Computed values

ZnGa$_{2}$O$_{4}$ spinel; r2SCAN+rVV10; total (electronic + ionic) dielectric constant 10.3; vs expt.: static permittivity = 10.5 (microwave Hakki-Coleman resonator)
Mn$_{2}$SiO$_{4}$ in Pnma; DFT (r2SCAN); average volume per atom 11.5 A^3/atom; vs expt.: volume = 11.62 Å³/atom (diffraction)
CdO in Fm-3m; revPBE+D3; calculated E$_{g}$ 0.00 eV; vs expt.: optical gap = 2.5 eV (direct)
monoclinic Ga$_{2}$S$_{3}$; BEEF-vdW; enthalpy of formation -0.69 eV atom⁻¹; vs expt.: formation enthalpy = -516 kJ/mol, or -1.07 eV/atom (298 K, thermochemical tables)
cubic Laves phase ScAl$_{2}$; PBE+D3; enthalpy of formation -0.50 eV atom⁻¹; vs expt.: formation enthalpy = -141.6 kJ/mol (reaction calorimetry)
cementite (Fe$_{3}$C) in Pnma; r2SCAN+D3; average volume per atom 9.5 A^3/atom; vs expt.: volume = 9.67 Å³/atom (80 K, diffraction)
L12 FePt$_{3}$; vdW-DF-cx; unit cell dimension a 3.864 Å; vs expt.: a = 3.9 Å (cP4)
green phase BaSm$_{2}$CuO$_{5}$; hybrid DFT (HSE06) (remark: in its own antiferromagnetic order; 4f moments left out); net magnetization 0.00 μB/atom